Task: estimate the PET-OMat-S (machine-learned potential) result for B11 TiAu (P4/nmm) (+3.38% shear strain between [110] and [001]) (remark: without LO-TO splitting).
Answer: maximum zone-center phonon frequency (no LO-TO splitting) 280 cm-1

Q: What does DFT-PBEsol give for tetragonal BaCu₂As₂ (P4/nmm, #129) (fixed BaCu₂Sb₂ cell) (remark: without LO-TO splitting)?
A: The maximum zone-center phonon frequency (no LO-TO splitting) is 161 cm-1.

Task: estimate the DFT (r2SCAN) result for tetragonal Hg₅S₃Te₂ (I4̄m2, #119) (fixed Cd₅S₃Te₂ cell) (remark: without LO-TO splitting).
Answer: maximum zone-center phonon frequency (no LO-TO splitting) 251 cm-1

Task: estimate the DFT (r2SCAN) result for rhombohedral In₂Ga₂P₃Sb (R3m, #160) (remark: without LO-TO splitting).
Answer: maximum zone-center phonon frequency (no LO-TO splitting) 358 cm-1

Task: estimate the PET-MAD-S 1.6+D3(BJ) (machine-learned potential) result for rhombohedral HgZn₃S₃Te (R3m, #160) (uniaxially strained by -0.8% along [11̄00]) (remark: without LO-TO splitting).
Answer: maximum zone-center phonon frequency (no LO-TO splitting) 328 cm-1

Q: What does hybrid DFT (HSE06) give for tetragonal KGaGeS₄ (I4̄, #82) (remark: without LO-TO splitting)?
A: The maximum zone-center phonon frequency (no LO-TO splitting) is 398 cm-1.

Task: estimate the DFT (r2SCAN) result for Y2CN2O2 (P63/mmc) (remark: without LO-TO splitting).
Answer: maximum zone-center phonon frequency (no LO-TO splitting) 2257 cm-1

Q: What does DFT-PBEsol give for wurtzite BeSe (P63mc) (+4.5% shear strain between [1-100] and [11-20]) (remark: without LO-TO splitting)?
A: The maximum zone-center phonon frequency (no LO-TO splitting) is 565 cm-1.
In the lab, BeSe (F-43m) shows a highest zone-centre phonon of 501 cm⁻¹ (film, Raman scattering).

Task: estimate the DFT (LDA) result for CaZn2As2 (P-3m1) (remark: without LO-TO splitting).
Answer: maximum zone-center phonon frequency (no LO-TO splitting) 220 cm-1

Q: What does DFT-PBEsol give for CoCu2SiSe4 (I-42m) (remark: not the ground state; without LO-TO splitting)?
A: The maximum zone-center phonon frequency (no LO-TO splitting) is 363 cm-1.

Task: estimate the rVV10 result for trigonal ZrSn₂Se₄Te₂ (P3m1, #156) (biaxially strained by +1.5% in the (0001) plane, cell otherwise fixed) (remark: without LO-TO splitting).
Answer: maximum zone-center phonon frequency (no LO-TO splitting) 215 cm-1

Q: What does PET-MAD-S 1.6 (machine-learned potential) give for rhombohedral Zr₂ZnC (R3̄m, #166) (remark: without LO-TO splitting)?
A: The maximum zone-center phonon frequency (no LO-TO splitting) is 536 cm-1.

Q: What does PET-OMAD-S (machine-learned potential) give for LaRhSn3 (I4mm) (remark: without LO-TO splitting)?
A: The maximum zone-center phonon frequency (no LO-TO splitting) is 235 cm-1.

Task: estimate the PET-MAD-S 1.6 (machine-learned potential) result for tetragonal Cu₄Si (I4/m, #87) (uniaxially strained by +2.25% along [001]) (remark: without LO-TO splitting).
Answer: maximum zone-center phonon frequency (no LO-TO splitting) 280 cm-1

Q: What does DFT-PBEsol give for rhombohedral Mg₂Cd₃SeTe₄ (R3m, #160) (remark: without LO-TO splitting)?
A: The maximum zone-center phonon frequency (no LO-TO splitting) is 296 cm-1.

Q: What does rVV10 give for trigonal AcF₂I (P3̄m1, #164) (-2.4% strain along [11̄00], no Poisson relaxation) (remark: without LO-TO splitting)?
A: The maximum zone-center phonon frequency (no LO-TO splitting) is 347 cm-1.